Calculated properties

| Formula | Space group | Case | Theory | Remark | Result | measured |
|---|---|---|---|---|---|---|
| monoclinic Ag9CuIn2Sn4 | Cm | - | LAK | - | density of states within about 0.4 eV of the Fermi level 0.300 states/eV per atom | - |
| trigonal F6Na2V | P-3m1 | - | GGA-PBE | doubtful: the average over energy may be far from the value at the Fermi level itself, and can even change the other way | density of states within about 0.2 eV of the Fermi level 0.602 states/eV per atom | - |
| rhombohedral AgNi | R-3m | - | GGA-PBEsol | - | density of states within about 0.2 eV of the Fermi level 0.997 states/eV per atom; mean Fermi velocity 3.223 10⁵ m/s; spin polarisation near the Fermi level -49.95 %; largest spin moment on one atom 0.321 μB; energy relative to the P4/mmm structure -9.11 meV/atom | - |
| rock-salt AgCl | Fm-3m | +1.5% biaxial strain in the (110) plane | GGA-PBEsol | - | volume 20.3 Å³ per atom | unstrained AgCl (Fm-3m): volume = 21.33 Å³/atom (diffraction) |
| orthorhombic Ge2Si3Sn | Imm2 | -1.6% uniaxial strain parallel to [100] | GGA-PBEsol | - | energy relative to the unstrained cell 2.444 meV/atom; uniaxial stress, positive in tension -2.080 GPa | - |
| zinc-blende aluminum antimonide | - | - | PBE+D3(BJ) | - | shear modulus (Hill average) 30.19 GPa; Young's modulus (Hill average) 76.75 GPa; elastic constant C11 83.17 GPa; elastic constant C12 42.20 GPa; elastic constant C44 39.16 GPa | shear modulus = 31.1 GPa (zincblende, isotropic polycrystal average), Young's modulus = 83 GPa (polycrystal, 298 K), C11 = 89.4 GPa (300 K), C12 = 43.4 GPa (single crystal, 300 K), C44 = 40.76 GPa (single crystal, 298 K) |
| 1T-hafnium diselenide | P-3m1 | - | rev-vdW-DF2 | - | volume 25.2 Å³ per atom | - |
| Co3NiGe2 | Pm | - | GGA-PBEsol | - | formation energy -0.25 eV per atom | - |
| Co2GeSi | P21/c | - | MACE-MPA-0 (machine-learned potential) | - | volume 12.5 Å³ per atom | - |
| monoclinic ordered W0.5Mo0.5S2 | Pm | (001) biaxial strain, ε = +1.5% | PBE+D3(BJ) | - | calculated band gap 0.73 eV | unstrained W0.5Mo0.5S2 (alloy, P63/mmc): band gap = 1.4 eV (photoluminescence at ambient conditions) |
| tetragonal BaCuFTe | P4/nmm | - | LDA | - | formation energy -2.05 eV per atom | - |
| monoclinic ordered Sn0.2Si0.8 | Cm | (010) biaxial strain, ε = +0.5% | GGA-PBE | doubtful: the gap is so narrow that the bands may be inverted | electron effective mass 0.25 electron masses | - |
| tetragonal Al5CoW2 | P4/mmm | - | GGA-PBEsol | - | magnetic moment 0.20 μB per atom | - |
| LaSb2As3 | P-6m2 | +0.75% biaxial strain in the (10-10) plane | GGA-PBE | - | calculated band gap 0.00 eV | - |
| rhombohedral tin triphosphide | R-3m | - | optB88-vdW | - | density of states within about 0.2 eV of the Fermi level 0.236 states/eV per atom | - |
| monoclinic Ge3HfO8 | C2/m | - | CHGNet 0.3.0 (machine-learned potential) | - | volume 10.5 Å³ per atom | - |
| rhombohedral PbSSeZn | R3m | - | PET-OMAD-S (machine-learned potential) | without LO-TO splitting | highest zone-center phonon 215 cm⁻¹ | - |
| monoclinic BLiSe2 | Cm | external pressure of 5 GPa | AM05 | - | volume 16.9 Å³ per atom | - |
| monoclinic Hf5N6Zr | C2/m | - | LAK | - | density of states within about 0.4 eV of the Fermi level 0.286 states/eV per atom | - |
| BiSbSe3 | - | two-dimensional crystal, biaxial strain ε_∥ = +4% | PBE+D3(BJ) | doubtful | electron affinity 5.45 eV | - |
| orthorhombic Nb2P3Ta | Fdd2 | - | PET-OMAD-S (machine-learned potential) | - | formation energy -1.08 eV per atom | - |
| tetragonal CoIr3Ni2Si3 | I-4m2 | - | GGA-PBEsol | - | density of states within about 0.2 eV of the Fermi level 1.069 states/eV per atom; spin polarisation near the Fermi level -27.25 %; largest spin moment on one atom 0.781 μB | - |
| monoclinic GeO6Si2 | C2 | -1.5% uniaxial strain parallel to [100] | GLLB-SC | - | electron effective mass 0.60 electron masses | - |
| orthorhombic ordered VW0.5Mo0.5S4 | Pmm2 | (010) biaxial strain, ε = -3% | PBE+D3(BJ) | - | lattice constant a 3.050 Å; lattice constant b 11.89 Å; lattice constant c 5.288 Å; density 5.527 g/cm³; mean distance to the nearest neighbour 2.333 Å; shortest distance from Mo to its first shell of neighbours 2.367 Å | - |
| monoclinic ordered PbGe0.5Si2.5 | Cm | - | LDA | - | shear modulus (Hill average) 43.20 GPa; Young's modulus (Hill average) 107.7 GPa | - |
| monoclinic C3HfMoTa | C2/m | - | GGA-PBE | - | volume 11.3 Å³ per atom | - |
| orthorhombic Cu2HfIn2O8Sn | Imm2 | - | GGA-PBEsol | - | density of states within about 0.4 eV of the Fermi level 0.273 states/eV per atom; spin polarisation near the Fermi level -29.76 %; largest spin moment on one atom 0.147 μB | - |
| antifluorite magnesium plumbide | - | - | HSE | doubtful: the gap is so narrow that the bands may be crossed or inverted | calculated band gap 0.14 eV | - |
| cubic cadmium(II) sulfide | F-43m | (111) biaxial strain, ε = -3% | RPBE+D3 | - | calculated smallest direct gap 1.177 eV | unstrained CdS (zincblende, F-43m): band gap = 2.4 eV (300 K, direct) |
| cubic NbRu2Ti | Fm-3m | - | r²SCAN | - | volume 15.1 Å³ per atom | - |
| orthorhombic CuLuS3Sr | Cmcm | - | LDA | - | calculated band gap 1.10 eV | - |
| tetragonal ordered Sr0.5Ca0.5Zr0.5Ti0.5O3 | P4/n | +1.2% uniaxial strain parallel to [110] | GGA-PBE | - | volume 12.9 Å³ per atom | - |